Compound & Symmetry & Case & Theory & Remark & Result & experiment \\
\hline
cubic CaVO$_3$ & - & at 6 GPa & DFT-PBE & - & lattice constant a 3.766 Å; density 4.321 g/cm³; mean distance to the nearest neighbour 2.039 Å; shortest distance from V to its first shell of neighbours 1.883 Å; longest distance from V to its first shell of neighbours 1.883 Å; change in volume -2.944 % & CaVO3 (cubic perovskite, Pm-3m) at ambient pressure: a = 3.76 Å; CaVO3 (perovskite type, Pnma) at ambient pressure: density 4.291 g/cm³ (X-ray cell volume) \\
Ag4 Al5 Cu1 & P$\bar{6}$m2, no. 187 & -2.25% uniaxial strain along [0001] & DFT-PBEsol & - & lattice constant a 2.922 Å; lattice constant c 21.04 Å; density 6.725 g/cm³; mean distance to the nearest neighbour 2.675 Å; shortest distance from Cu to its first shell of neighbours 2.525 Å; longest distance from Cu to its first shell of neighbours 2.525 Å & - \\
HfZrS4 & - & sheet, +6% biaxial strain in its plane & DFT-r2SCAN & - & calculated band gap 1.9 eV & - \\
Se2 Ta1 & - & 2D sheet & MACE-MPA-0 (machine-learned potential) & without LO-TO splitting & highest zone-center phonon 235 cm⁻¹ & - \\
monteponite (CdO) & - & at 3 GPa & TPSS & - & volume 13 Å³ per atom & CdO (Fm-3m) at ambient pressure: volume 12.94 Å³/atom (diffraction) \\
Mn1 Ni1 & Amm2, no. 38 & +1% uniaxial strain along [010] & DFT (LDA) & - & magnetic moment 0.0 μB per atom & - \\
TiO2-II & Pbcn & -1.5% uniaxial strain along [001] & DFT-PBEsol & without LO-TO splitting & highest zone-center phonon 809 cm⁻¹ & unstrained TiO2 (rutile, P42/mnm): highest zone-centre phonon 826 cm⁻¹ (B2g, highest Raman-active mode) \\
In1 N5 Sc4 & R$\bar{3}$m, no. 166 & +1% biaxial strain in the (0001) plane & DFT-PBEsol & - & volume 12 Å³ per atom & - \\
Hf1 Si1 Te1 & - & 2D sheet, +1% biaxial strain in its plane & DFT-r2SCAN & without LO-TO splitting & highest zone-center phonon 329 cm⁻¹ & - \\
orthorhombic FeS$_2$ & - & +1% biaxial strain in the (001) plane & PET-MAD-S 1.6 (machine-learned potential) & - & volume 14 Å³ per atom & unstrained FeS2 (Pnnm): volume 13.61 Å³/atom (diffraction) \\
Al2 Mg1 S2 Se2 & R$\bar{3}$m, no. 166 & -2.4% biaxial strain in the (0001) plane & DFT-HSE06 & - & calculated smallest direct gap 3.654 eV & - \\
InAl5 & C2/m & +4.5% uniaxial strain along [001] & DFT-PBE & - & volume 18 Å³ per atom & - \\